## CsNaPd4As4 (space group Amm2)
DFT-r2SCAN results
mass per unit volume: 6.19 g cm⁻³
energy relative to competing phases: 21 meV per atom
atomisation energy per atom: 3.47 eV atom⁻¹
DOS at the Fermi level: 0.31 per eV per atom

## lanthanum oxybromide (space group P4/nmm)
DFT-r2SCAN results
theoretical energy band gap: 4.3 eV
measured: band gap 5.35 eV (powder, diffuse reflectance)

## BaHNaTe(11-21) surface (space group P-6m2)
r2SCAN+rVV10 results
remark: may be polar
surface formation energy: 0.7 J/m2

## 675 °C-annealed MoS2 with a WS2 content of 30% and niobium doping of 10^20.7 cm⁻³ (growth conditions: 1100 °C, anion share 0.75, 10^−4 bar hydrogen)
HSE06 defect energies with mass action results
remark: hydrogen from H2 or its compound with the anion, whichever gives it the lower chemical potential; an upper limit
log10 of the compensating charge density in cm⁻³: 12

## InPd6Po (space group P4/mmm)
DFT-r2SCAN results
mass per unit volume: 11.88 g cm⁻³
energy relative to competing phases: 20 meV per atom
atomisation energy per atom: 3.96 eV atom⁻¹
DOS at the Fermi level: 0.49 per eV per atom

## Ca2Ir3Si (space group R-3m)
DFT-r2SCAN results
formation energy per atom: -0.7 eV atom⁻¹

## Sr in 20 nm of Ga17In19N36
VASP (HSE06 on PBE+U geometries) results
energy level above the valence-band maximum (VBM): 0.8015 eV
activation energy for electron capture: 0.0414 eV
log₁₀ τ_SRH: -9.50 s
IQE (1000 A/cm²): 0.173 %

## Cl4InTl (space group I-42m)
r2SCAN+rVV10 results
mass per unit volume: 3.97 g cm⁻³
energy relative to competing phases: 63 meV per atom
atomisation energy per atom: 3.05 eV atom⁻¹